r2SCAN gives CuPd6Cr2 (space group Fmmm) a largest on-site spin moment (sphere-integrated) of 3.13 μB. r2SCAN predicts that TaCoIrPt (space group Pmmm) has a largest on-site spin moment (sphere-integrated) of 1.59 μB. r2SCAN gives V6RuIr5 (space group P2/m) a largest on-site spin moment (sphere-integrated) of 0.86 μB and a ΔE (lowest non-altermagnetic order minus lowest altermagnetic order) of -17 meV per magnetic atom. r²SCAN+rVV10 predicts that Li2NpSn3Se6 (space group C2/m) has a largest on-site spin moment (sphere-integrated) of 3.15 μB. r2SCAN predicts that TcK2O4 (space group C2/m) has a largest on-site spin moment (sphere-integrated) of 0.40 μB. r²SCAN+U predicts that La2MnFeO6 (space group C2/m) has a largest on-site spin moment (sphere-integrated) of 3.92 μB. r2SCAN predicts that AgCeAs2 (space group P4/nmm) has a largest on-site spin moment (sphere-integrated) of 0.78 μB. Experiment gives AgCeAs2 (orthorhombic HfCuSi2 derivative, Pbcm) an ordered moment of 1 μB (powder, for Ce, neutron diffraction). r²SCAN+U predicts that V2MnO4 (space group P2_1/c) has a largest on-site spin moment (sphere-integrated) of 4.28 μB and a ΔE (lowest non-altermagnetic order minus lowest altermagnetic order) of -29 meV per magnetic atom. Experimentally, V2MnO4 (Fd-3m) has an ordered moment of 4.2 μB (for Mn, roughly, at 5 K, by neutron diffraction, on a powder). r2SCAN predicts that Mn2Rh9Ir (space group P4/mmm) has a largest on-site spin moment (sphere-integrated) of 3.73 μB. r2SCAN predicts that AlPd9V2 (space group P4/mmm) has a largest on-site spin moment (sphere-integrated) of 1.67 μB. r²SCAN+U gives Mg2FeSbO6 (space group R3) a largest on-site spin moment (sphere-integrated) of 3.98 μB. r2SCAN predicts that ZnPt2Mn (space group Pmmm) has a largest on-site spin moment (sphere-integrated) of 4.01 μB.